First-principles data

1. sodium iodide (NaI) (P63/mmc, No. 194): r2SCAN+rVV10 theoretical bandgap energy 4.38 eV [lab value: NaI (Fm-3m): optical gap = 5.6 eV (lowest absorption peak)]
2. Y6PtI10 (P-1): HSE06 theoretical bandgap energy 1.09 eV
3. bismuth oxide (BiO2) (C2/c, No. 15): G0W0 with spin-orbit coupling theoretical bandgap energy 2.49 eV [lab value: band gap = 2.0 eV (powder)]
4. TaOCl2 (C2/m, No. 12): HSE06 theoretical bandgap energy 1.82 eV
5. platinum beryllium silicide (PtBeSi) (P4/nmm, No. 129): r2SCAN theoretical bandgap energy 0.00 eV
6. Sr4SbAsO (I4mm, No. 107): HSE06 theoretical bandgap energy 1.74 eV
7. ordered BSe0.5S0.5 (P3m1, No. 156): r2SCAN theoretical bandgap energy 2.52 eV
8. TlSe3Cl (P2, No. 3): G0W0 with spin-orbit coupling theoretical bandgap energy 2.37 eV
9. Y2O2Te (I4/mmm, No. 139): DD-r2SCANH with spin-orbit coupling theoretical bandgap energy 2.16 eV
10. barium tin iodide (BaSn2I6) (R-3m, No. 166): HSE06 theoretical bandgap energy 2.35 eV
11. barium strontium lead selenide (BaSr2PbSe4) (Pmmm, No. 47): HSE06 theoretical bandgap energy 2.47 eV
12. Na2LiSbSe3 (Pna21): HSE06 theoretical bandgap energy 2.88 eV
13. ordered Mg0.5Zn0.5O (Pmc21, No. 26): an optimally tuned hybrid with spin-orbit coupling theoretical bandgap energy 5.05 eV [lab value: Mg0.5Zn0.5O (alloy): band gap = 4.5 eV (film, metastable solid solution)]
14. Ba2TaSbO6 (R3, No. 146): HSE06 theoretical bandgap energy 3.65 eV
15. BiGaO3 (P4mm): HSE06 theoretical bandgap energy 2.96 eV
16. PdZr2Se2S2 (Pm, No. 6): HSE06 theoretical bandgap energy 0.35 eV